Computed values

According to DFT-PBEsol, rutile SnO2 (P42/mnm) has a calculated minimum direct band gap of 0.919 eV. In experiments on it, the band gap is 3.5 eV (n-type electrode).
At the DFT-PBEsol level, rutile GeO2 shows a minimum optical phonon frequency ω_min at the Γ point (imaginary modes negative) of 151.3 1/cm, a one-third of the trace of the high-frequency dielectric tensor of 4.404 and a directionally averaged long-wavelength refractive index of 2.099. Experiment gives GeO2 (P42/mnm) an electronic permittivity of 4.4 (along c) and a refractive index of 2.016 (crystalline, 6-coordinated Ge, at 589 nm, mean over crystal directions if anisotropic).
According to PET-OMAD-S (machine-learned potential), AlGaPSb (P3m1) (+3% biaxial strain parallel to (0001), zero out-of-plane strain) has a total energy per atom referenced to zero strain of 17.65 meV per atom and a mean biaxial stress (tension positive) of 3.650 GPa.
At the PBE+D4 level, Sb2SSeI2 (Pmn21) (+2.4% uniaxial strain parallel to [010]) shows a conduction-band effective mass of 0.31 m0.
According to SevenNet-l3i5 (machine-learned potential), Ag2Na3F5 (R-3m) has an elastic stiffness constant C44 of 6.61 GPa.
At the DFT (r2SCAN) level, L12 Pd3Sc (remark: without LO-TO splitting) shows a maximum zone-center phonon frequency (no LO-TO splitting) of 208 1/cm.
At the DFT (r2SCAN) level, GaSc2N3 (P-3m1) (remark: without LO-TO splitting) shows a maximum zone-center phonon frequency (no LO-TO splitting) of 667 1/cm.
At the DFT (LDA) level, an atomically thin sheet of ZrWS4 shows a vacuum work function of 6.35 eV.
At the DFT-PBE level, Mo3TiN4 (P-6m2) shows a formation energy per atom of -0.70 eV per atom.
According to WC, MgZn3O4 (P3m1) (-1.6% biaxial strain in the (0001) plane) has a harmonic mean of the directional hole effective masses of 0.637 m0.
At the r2SCAN+rVV10 level, MnI2 (C2/m) shows a magnetic moment per atom of 0.00 μB/atom.
According to DFT-PBE, eitelite MgNa2C2O6 (at 7.5 gigapascals) (remark: without LO-TO splitting) has a maximum zone-center phonon frequency (no LO-TO splitting) of 1448 1/cm.